## wolframite-type indium orthovanadate, external pressure of 3 GPa
optPBE-vdW results
atomic volume: 11 Å^3/atom
measured: InVO4 (Cmcm) at ambient pressure: volume = 13.53 Å³/atom (diffraction)

## AgAu2PS4 in I-42m, No. 121
r²SCAN results
atomic volume: 21 Å^3/atom

## V3WSi2C2 in P3m1, No. 156
GGA-PBEsol results
atomic volume: 11 Å^3/atom

## SrYRu2Si2 in P4mm, No. 99
GGA-PBEsol results
atomic volume: 21 Å^3/atom

## Li2MgCl2Br2 in Cmmm
r²SCAN+D4 results
atomic volume: 21 Å^3/atom

## Mg3GaC in Pm-3m
vdW-DF2 results
atomic volume: 18 Å^3/atom

## AgCuF6 in P312, No. 149
PET-OMat-S (machine-learned potential) results
atomic volume: 13 Å^3/atom

## InSb3STe3Se2 in Cm, No. 8
PET-OMAD-S+D3(BJ) (machine-learned potential) results
atomic volume: 26 Å^3/atom

## LiBiTi2O6 in P4mm
vdW-DF3-opt1 results
atomic volume: 12 Å^3/atom

## MgSn2 in P-62m, No. 189
r²SCAN+SOC results
atomic volume: 25 Å^3/atom

## Cs2SrF4 in I4/mmm, No. 139
BLYP results
atomic volume: 26 Å^3/atom

## ordered BaSe0.25S0.5Te0.25 in Pmmm, No. 47, ε_[001] = +0.5%, uniaxial
r²SCAN results
atomic volume: 37 Å^3/atom